Calculated properties

* MnFe2Ge (F-43m): PBEsol bulk elastic modulus 231 GPa
* CoCu5Sn6 (R-3), (11-20) surface, 10.6 Å film: HSE06 theoretical band gap 0.0 eV
* TiVO3 (R-3, no. 148): HSE06 theoretical maximum bandgap in the neighbourhood of the Fermi energy 1.770 eV, theoretical HOMO-LUMO energy gap ΔE_HL 1.770 eV, highest spin magnetic moment among all atomic sites 2.247 Bohr magnetons
* monoclinic ZrO2 (P21/c), Ru substituting for Zr, 12.5% Ru: HISS theoretical maximum bandgap in the neighbourhood of the Fermi energy 3.313 eV, theoretical HOMO-LUMO energy gap ΔE_HL 3.313 eV, total magnetic moment per cell 2 Bohr magnetons, highest spin magnetic moment among all atomic sites 1.335 Bohr magnetons; vs observed: undoped ZrO2 (P21/c): band gap 5.5 eV
* Hf2NbC3 (I4/mmm, no. 139): mBEEF D(E) averaged from about 0.4 eV below to about 0.4 eV above E_F 0.225 states/eV per atom
* MoCuAl4 (P4/mmm, no. 123), Co substituting for Cu (Co_Cu), 1 of 4 replaced: PBEsol D(E) averaged from about 0.4 eV below to about 0.4 eV above E_F 0.544 states/eV per atom
* PtAl4Si (R-3m), (10-10) surface, 3.7 Å film: HSE06 (remark: doubtful: it includes the strain energy of another functional's geometry) specific surface energy 1.4 J m⁻²
* Mg3Ga13 (Amm2), neutral Ga vacancy (site 1 of 7), 32-atom cell, Mg-rich: HSE06 (remark: doubtful: it includes the strain energy of another functional's geometry) formation enthalpy 0.2 eV
* CaLaSi2(001) surface (Cmcm, no. 63), 13.1 Å thin film: MACE-MPA-0 (machine-learned potential) specific surface energy 1.0 J m⁻²
* Heusler TiPd2Sn (Fm-3m, no. 225), Pt substituting for Pd (Pt_Pd), 1 of 16 replaced: TM D(E) averaged from about 0.4 eV below to about 0.4 eV above E_F 0.634 states/eV per atom
* V5RuFe4 (P4/mmm, no. 123): TM D(E) averaged from about 0.2 eV below to about 0.2 eV above E_F 1.125 states/eV per atom, spin polarization near the Fermi level 52.68 %, highest spin magnetic moment among all atomic sites 1.252 Bohr magnetons
* ordered In0.25Ga0.25Al0.5N (P3m1, no. 156), neutral Al antisite on the Ga site (Al_Ga) (site 1 of 2), 48-atom supercell, elemental reference states: r2SCAN formation enthalpy -1.9 eV
* ordered MgHf0.5Zr0.5Sb2 (P2/m, no. 10): PET-OMat-S (machine-learned potential) volume 26 Å3/atom
* CuSi2P3 (Cm), Ge substituting for P (next to 2 Cu and 2 Si), 1 in 15: r2SCAN+D3(BJ) theoretical maximum bandgap in the neighbourhood of the Fermi energy 0.278 eV, theoretical HOMO-LUMO energy gap ΔE_HL 0.000 eV
* La2NiGa6 (Fm-3m, no. 225): BEEF-vdW (remark: doubtful: it includes the strain energy of another functional's geometry) ΔH_f -0.6 eV per atom
* ScCoSn4 (Fmmm, no. 69), Zn substituting for Co (Zn_Co), 1 of 4 replaced: WC D(E) averaged from about 0.4 eV below to about 0.4 eV above E_F 0.590 states/eV per atom